Computed values

Q: What does r²SCAN+U give for VNbO4 [No. 35]?
A: The magnitude of e²qQ/h at the V site is 10.4 MHz and the highest V NQR frequency is 2.21 MHz.

Q: What does r2SCAN meta-GGA give for La2Ag2SnSi [P3m1]?
A: The average volume per atom is 25.3 Å^3/atom.

Q: What does r2SCAN meta-GGA give for AgCa2GeSi2 [No. 69]?
A: The electronic DOS at the Fermi energy is 0.14 per eV per atom.

Task: estimate the r²SCAN with spin–orbit coupling result for Ba2ThS6 [P42/nmc].
Answer: band gap Eg including spin-orbit coupling (r2SCAN) 1.54 eV
Experimentally, it has a band gap of 2.46 eV (optical measurement).

Task: estimate the r²SCAN+rVV10 result for Tl3BiI4Br2 [C2].
Answer: formation energy -0.69 eV/atom

Q: What does r²SCAN+U give for PuNaRb2O4 [No. 10]?
A: The Pu–O nearest-neighbor distance is 1.97 Å, the Na–O nearest-neighbor distance is 2.42 Å and the Rb–O nearest-neighbor distance is 2.77 Å.

Task: estimate the r2SCAN meta-GGA result for TiLi5P3 [No. 15].
Answer: splitting of the top two valence bands 0.02 eV

Task: estimate the r²SCAN+rVV10 result for La4AsSe3 [No. 139].
Answer: interband contribution to ε2 at 3 eV 3.3 and interband contribution to ε2 at 5 eV 6.9

Q: What does r²SCAN+rVV10 give for BiZnCs2H [No. 11]?
A: The mean atoms-in-molecules (AIM) basin volume for Cs is 43.1 Å3, the mean atoms-in-molecules (AIM) basin volume for Zn is 23.1 Å3, the mean atoms-in-molecules (AIM) basin volume for Bi is 56.1 Å3 and the mean atoms-in-molecules (AIM) basin volume for H is 14.5 Å3.

Task: estimate the r²SCAN+rVV10 result for C8H12O2S [No. 4].
Answer: C 2p electron count per atom (filled states) 3.0, VBM-referenced center of mass of the occupied C 2p partial DOS -3.67 eV, H 1s electron count per atom (filled states) 0.7, VBM-referenced center of mass of the occupied H 1s partial DOS -4.62 eV, O 2p electron count per atom (filled states) 4.8 and VBM-referenced center of mass of the occupied O 2p partial DOS -2.51 eV

Task: estimate the r2SCAN meta-GGA result for ZnAu3Sr4 [No. 25].
Answer: absorption cross section per particle volume (C_abs/V) for a small sphere immersed in water, 400 to 700 nm 41 μm²/μm³ and absorption cross section per particle volume (C_abs/V) for a small sphere immersed in water, 700 to 1350 nm 6.4 μm²/μm³

Task: estimate the r2SCAN meta-GGA result for Mn4SbAs3 [P-6m2].
Answer: elastic stiffness C11 112 GPa, elastic stiffness C12 51.3 GPa, elastic stiffness C13 38.8 GPa, elastic stiffness C33 89.7 GPa and elastic stiffness C44 52.3 GPa